DFT results

* Mg5Hg2SeTe6 (Imm2): DFT-HSE06 theoretical energy gap 2.0 eV
* zinc-blende InN: HSEsol theoretical energy gap 0.3 eV; vs experiment: band gap 0.61 eV (zincblende, direct)
* rock-salt ZnO, +1% biaxial strain in the (001) plane: WC theoretical energy gap 0.8 eV; vs experiment: unstrained ZnO (hexagonal): band gap 3.3 eV (298 K, direct, approximate)
* 2H-ZnS, started as wurtzite: DFT (LDA) theoretical energy gap 2.3 eV; vs experiment: band gap 3.91 eV (2H, 2 K, gap at Gamma)
* Cu2WS4 (P-42m): GW (G0W0 from PBEsol) theoretical energy gap 2.2 eV; vs experiment: Cu2WS4 (I-42m): optical gap 2.1 eV (roughly, at an unstated temperature, by diffuse reflectance, on a powder)
* ordered Hf0.75Zr0.25O2 (Pmm2): HSE06@PBE theoretical energy gap 6.4 eV
* ordered Hf0.75Ti0.25O2 (P-43m): PBE0 theoretical energy gap 6.0 eV
* W2SSeTe2 (P3m1): GW (G0W0 from PBE) theoretical energy gap 1.0 eV
* TiSnS2Se2, isolated sheet: DFT (LDA) theoretical energy gap 0.0 eV
* high tridymite (SiO2), at 2 GPa: DFT-r2SCAN theoretical energy gap 6.1 eV; vs experiment: SiO2 (phase not stated) at ambient pressure: band gap 9.0 eV (indirect)
* ordered SnS1.5Se0.5 (P3m1): PBE+D3(BJ) theoretical energy gap 0.3 eV
* AgBSe2 (Cm), at 5 GPa: DFT-r2SCAN theoretical energy gap 0.0 eV
* Ge2Si (Imm2): DFT-HSE06 theoretical energy gap 1.1 eV
* YScIn2N4 (Cm): GLLB-SC theoretical energy gap 2.2 eV
* KPt2S3 (R-3m): DFT-PBEsol theoretical energy gap 1.2 eV
* Li4PCl (R-3m), -4.5% biaxial strain in the (0001) plane: GW (G0W0 from PBE) theoretical energy gap 1.8 eV
* NbSSe (P-3m1): DFT-r2SCAN theoretical energy gap 0.0 eV
* MoIrSiGe (Pmm2): LAK theoretical energy gap 0.0 eV
* LiSbO2 (P4mm), -0.8% uniaxial strain along [110]: GW (G0W0 from PBE) theoretical energy gap 2.5 eV
* CaMgF4 (Cmmm), +3.6% uniaxial strain along [100]: HSE06@PBE theoretical energy gap 8.8 eV
* InSbPAs (Pmm2), on the lattice of InGaPAs: DFT-PBE theoretical energy gap 0.0 eV
* PtPdSi2 (Pmn21): LAK theoretical energy gap 0.0 eV
* FeSi-type RuSi: DFT-HSE06 (remark: doubtful: the step to a band edge, which was taken from another method's bands, may not hold here) theoretical energy gap 0.6 eV; vs experiment: band gap 0.31 eV (activated resistivity)
* ScInO3 (R-3c): HSE03 theoretical energy gap 3.1 eV